Simulation summary

## antimony telluride (Sb2Te3) in R-3m, [11-20] axis strained uniaxially by +3%
PBE+D3(BJ) results
volume: 32 Å³ per atom
measured: unstrained Sb2Te3 (R-3m): volume 31.97 Å³/atom (302 K, diffraction)

## VW in Cmmm
PBEsol results
volume: 14 Å³ per atom